First-principles data

cesium iodate (CsIO3) (Pmn2_1, orthorhombic) was studied in PBEsol, where its calculated smallest direct gap equals 2.690 eV. In the lab, CsIO3 (R3m) shows a band gap of 4.2 eV (powder).

RhIn2 (Cmc2_1, orthorhombic) (+1.5% uniaxial strain parallel to [001]) was studied in PBEsol, where its lowest optical phonon at the zone centre (negative if imaginary) equals 28.00 cm⁻¹.

Within PET-MAD-S 1.6+D3(BJ) (machine-learned potential), diphosphorus trisulfide (P2S3) (Pmn2_1, orthorhombic) is found to have a volume of 24.7 Å³ per atom.

NaBiSe2 (R-3m, rhombohedral) (in the NaErSe2 lattice) was studied in PBEsol, where its mean distance to the nearest neighbour equals 2.908 Å and its mean distance from the Bi site to its 6 nearest neighbours equals 2.904 Å.